Simulation summary

- hafnium germanate (P2/c, no. 13): LDA (remark: doubtful) hole effective mass (harmonic mean over directions) 2.419 m_0
- nickelous fluoride (P42/mnm, no. 136), constrained to the MnF2 lattice: LDA max. atomic spin moment m_s 1.561 Bohr magnetons [measured: unstrained NiF2 (tetragonal, P42/mnm): ordered moment 2 μB (for Ni, 23 K)]
- W3MoO12 (Amm2, no. 38), uniaxial [010] strain of +1.2%: r²SCAN lattice parameter a 5.280 Å, cell length b 10.75 Å, cell parameter along the c axis 7.940 Å, crystal density 6.188 g/cc, avg. NN distance r_NN 1.823 Å, d_min(O–first shell) 1.722 Å
- strontium tin oxide (Pm-3m, no. 221), constrained to the SrRuO3 lattice: PBE theoretical E_gap 2.79 eV [measured: SrSnO3 (Pnma): optical gap 3.88 eV (298 K, direct allowed, undoped sample, UV-visible absorption)]
- Co3NiSi8 (C2/m, no. 12): r2SCAN+rVV10 mean density of states in a window of roughly ±0.4 eV centred on E_F 0.262 states/eV per atom
- GaSe, sheet, +1.5% uniaxial strain along a shortest lattice vector: r²SCAN minimum optical phonon frequency ω_min at the Γ point (imaginary modes negative) 55.77 cm⁻¹
- RuCo2NiSi8 (R3m), -3% uniaxial strain along [11-20]: r²SCAN lattice parameter a 3.799 Å, cell parameter along the c axis 38.54 Å, crystal density 5.326 g/cc, avg. NN distance r_NN 2.289 Å, d_min(Si–first shell) 2.233 Å, longest Si–X distance (X = first-shell neighbor) 2.828 Å
- trirutile zinc tantalate: PBE hole effective mass (harmonic mean over directions) 1.795 m_0
- MgZn5O6 (P3m1, no. 156), uniaxial [1-100] strain of -1.5%: PET-MAD-S 1.6 (machine-learned potential) ΔE vs. the undeformed cell 0.971 meV atom⁻¹, tension-positive uniaxial stress -1.749 GPa
- NaKTaNbO6 (R3, no. 146): LDA average electron effective mass 0.55 m_0
- PtMn2 (Immm, no. 71): PBE (remark: not the ground state) crystal density 11.34 g/cc, avg. NN distance r_NN 2.711 Å, lattice parameter a 2.814 Å, cell length b 3.878 Å, cell parameter along the c axis 8.185 Å, average Mn-site bond length (12 nearest neighbors) 2.763 Å
- Ca3Ni4As4 (I-43m): PBE magnetic moment per atom 0.00 μB/atom
- Hf3S4Se2 (P-3m1, no. 164), +2% isotropic strain within the (0001) plane: PBE+D3(BJ) ΔE vs. the undeformed cell 8.375 meV atom⁻¹, mean in-plane stress σ_∥ (positive = tensile) 2.981 GPa
- ferroelectric lithium metaniobate (R3c, no. 161), +1.5% (0001) biaxial strain, out-of-plane dimension fixed: SCAN (remark: doubtful) average electron effective mass 1.10 m_0
- AgFeO2 (R-3m), +3% uniaxial strain along [1-100]: PBEsol volume per atom 10.9 Å³/atom [measured: unstrained AgFeO2 (R-3m): volume 12.39 Å³/atom (diffraction)]
- V4GaS8 (F-43m, no. 216), [001] axis strained by +2.4%, remaining dimensions unchanged: LDA magnetic moment per atom 0.38 μB/atom [measured: unstrained V4GaS8 (F-43m): saturation moment per atom 0.062 μB]